Computed values

Crystal; Space group; Case; Method; Remark; Result; lab value
quaternary Heusler CoFeGaMn; -; (001) in-plane biaxial strain of -0.75%; MACE-MPA-0 (machine-learned potential); -; "energy difference ΔE with respect to the unstrained lattice 0.650 meV atom⁻¹; avg. in-plane stress (+ = tension) -1.141 GPa"; -
AlHf2Ni4Zn; P-3m1, #164; -; SevenNet-0 (machine-learned potential); -; lowest zone-center optical phonon frequency (negative if imaginary) 68.17 cm-1; -
HfV2WO10; P4; at 7.5 GPa; HSE06; -; "absorption edge at α = 10 μm⁻¹ 4.625 eV; reflectivity at 589 nm 14.94 %; refractive index at 589 nm 2.260; k (589 nm) 0.000; refractive index at 193 nm 2.125; k (193 nm) 1.325"; -
zinc diarsenide; I4_122, #98; -; r2SCAN; -; heat of formation -0.15 eV atom⁻¹; ZnAs2 (P21/c): formation enthalpy = -7.6 kcal/mol (298 K)
SbSeBr; P63mc; on the lattice of SbSeCl; MACE-MPA-0+D3(BJ) (machine-learned potential); -; "elastic constant C44 11.30 GPa; Poisson's ratio ν_H in the Hill approximation 0.310"; -
Pb2Mg2S3Se; R3m; -; r2SCAN; -; CBM effective mass 0.31 m_0; -
AgCdMgSc3; I4/mmm, #139; (110) in-plane biaxial strain of -2%; PBEsol; -; "density of states within about 0.4 eV of the Fermi energy 1.013 states/eV per atom; energy difference ΔE with respect to the unstrained lattice 4.839 meV atom⁻¹; avg. in-plane stress (+ = tension) -1.600 GPa"; -
Al4In2LuY; P4/mmm, #123; -; MACE-MPA-0 (machine-learned potential); -; "elastic constant C44 51.73 GPa; Poisson's ratio ν_H in the Hill approximation 0.228; longitudinal sound velocity v_l (polycrystalline) 4.474 km/s; transverse sound velocity v_t of the polycrystalline aggregate 2.656 km/s; elastic Debye temperature θ_D 318.4 K"; -
Mg3N3P; P6_3/mmc, #194; -; PET-OMat-S (machine-learned potential); -; "G_H 55.97 GPa; Hill Young's modulus E_H 138.9 GPa; elastic constant C11 139.9 GPa; elastic constant C12 61.09 GPa; elastic constant C13 57.85 GPa; elastic constant C33 173.1 GPa"; -
CuLa2NiSi4; Amm2, #38; -; MN12-SX; -; computed band gap 0.00 eV; -
Au3Cu; P2_1/m, #11; -; PBEsol; -; mean atomic volume 15.7 Å3/atom; Au3Cu (Pm-3m): volume = 17.07 Å³/atom (diffraction)
CdMg2O6Sn3; Cm, #8; -; MACE-MPA-0+D3(BJ) (machine-learned potential); -; lowest zone-center optical phonon frequency (negative if imaginary) 70.94 cm-1; -
TiMo2Se6; P3m1; +1.8% shear strain between [1-100] and [11-20]; LDA; doubtful: the average over energy may be far from the value at the Fermi level itself, and can even change the other way; density of states within about 0.2 eV of the Fermi energy 0.205 states/eV per atom; -
TaNb3As2P2; Cm; +2.25% biaxial strain in the (001) plane; PBEsol; -; computed band gap 0.00 eV; -
silver gallium selenide; P4_2/m, #84; -; OFR2; -; computed band gap 2.12 eV; AgGaSe2 (I-42d): band gap = 1.81 eV (298 K, direct)
CIn2NY6; P4/mmm, #123; -; LAK; -; density of states within about 0.2 eV of the Fermi energy 0.321 states/eV per atom; -
CoCu3; Pm-3m, #221; AFM ↑↑↓↓; AM05; -; total magnetic moment per atom 0.00 μB/atom; -
Al4CuRu3; Cmmm, #65; -; r2SCAN; -; density of states within about 0.2 eV of the Fermi energy 0.265 states/eV per atom; -
AsHgInSe; R3m, #160; +3.38% shear, axes [1-100] and [11-20]; HLE16; doubtful: so small a gap may close between the k-points; median photon energy hν for optical transitions 2.843 eV; -
NbWMo2Co12; P-6m2; -; PBEsol; -; computed band gap 0.00 eV; -
Ag3GaSr; I4mm, #107; in the unit cell of SrZn3Ga; r2SCAN; -; "mean NN distance 2.637 Å; average distance from the Ag site to the atoms in its nearest-neighbour shell 2.622 Å"; -
CuF6InLi2; R3, #146; -; HSE06; -; computed band gap 2.12 eV; -
Br5ClCrCs2; I4mm, #107; (001) in-plane biaxial strain of +2.4%; PBEsol+DMFT; -; computed band gap 0.00 eV; -
O6Si2Sn; C222, #21; -; PBEsol; -; mean atomic volume 16.3 Å3/atom; -
Co3NbNi2; P4/mmm, #123; -; WC; -; total magnetic moment per atom 0.89 μB/atom; -
BiO2Y2; I4/mmm, #139; -; WC; -; mean atomic volume 19.8 Å3/atom; -
Cd4Se5Zn; R-3m, #166; -; SevenNet-l3i5 (machine-learned potential); -; heat of formation -0.46 eV atom⁻¹; -
Pb2Zn2SeTe3; P-4m2; at 6 GPa; PBEsol; -; "reflectivity at 589 nm 44.76 %; refractive index at 589 nm 3.981; k (589 nm) 2.005; refractive index at 193 nm 1.298; k (193 nm) 2.146"; -
FeNi4Pd4; I4/mmm, #139; -; r2SCAN; -; total magnetic moment per atom 0.85 μB/atom; -
Al10NbNi2TaTi2; I4/mmm, #139; -; r2SCAN; -; total magnetic moment per atom 0.17 μB/atom; -
K2TaNbO6; Cm; -; r2SCAN; doubtful; reciprocal of the direction-averaged inverse hole effective mass 1.548 m_0; -
TiFe2Al; P4/mmm; -; BEEF-vdW; -; element-resolved orbital moment for the most magnetic element 0.024 μ_B; -